Simulation summary

According to GGA-PBE, TiTaW2N4 (P3m1) (at 1.5 GPa) has a cell parameter a of 3.068 Å, a length of lattice vector c of 12.02 Å, a volumetric mass density of 11.06 g/cm³, an average nearest-neighbor distance of 1.959 Å, a smallest first-neighbour distance of tantalum of 1.990 Å and a largest Ta–ligand distance in the first coordination shell of 2.107 Å.
According to PET-OMat-S (machine-learned potential), FeCo3Ni2 (P3m1) (remark: without LO-TO splitting) has a highest phonon wavenumber at q = 0 (without LO–TO splitting) of 291 1/cm.
According to GGA-PBEsol, CuAlSn2P4 (I-4) has a cell volume per atom of 22 A^3/atom.
At the GGA-PBEsol level, CoNi3Cu2Sn2 (Pm) (+0.8% biaxial strain in the (010) plane) shows a largest Sn–ligand distance in the first coordination shell of 2.710 Å and an ε_zz (z normal to the (010) plane) of -0.699 %.
According to MACE-MPA-0 (machine-learned potential), NbCo3 (Pm-3m) (on the lattice of NbRu3) has a B_0 of 57 GPa.
At the GGA-PBE level, CoNiTaSi (P4mm) shows a N(E) within ~0.2 eV of E_F of 0.676 states/eV per atom and a Fermi velocity averaged over the Fermi surface of 2.417 10⁵ m/s.
At the MACE-MPA-0 (machine-learned potential) level, Mg2ZnO3 (I4/mmm) (+1.5% shear strain between [001] and [110]) shows a strain energy of 0.787 meV/atom and a shear stress σ_s of 1.708 GPa.
At the GGA-PBE level, rock-salt HfN (Fm-3m) shows a B_0 of 272 GPa. Experiment gives it a bulk modulus of 260 GPa.
According to TPSS, L10 NiPt (P4/mmm) has a net magnetic moment μ of 0.6 μB/atom. In the lab, NiPt (disordered, Fm-3m) shows a saturation moment per atom of 0.25 μB (disordered, vibrating sample magnetometer).
According to PET-MAD-S 1.6 (machine-learned potential), stannite-type Ag2ZnSnS4 has an E_form of -0.5 eV atom⁻¹.
According to GGA-PBEsol, Ruddlesden-Popper Ba2PbO4 has a frequency of the lowest Γ-point optical mode (negative values denote imaginary frequencies) of 68.24 1/cm and an average ε_∞ of 5.137.
At the r2SCAN+D4 level, B2NP (P-6m2) shows a cell volume per atom of 13 A^3/atom.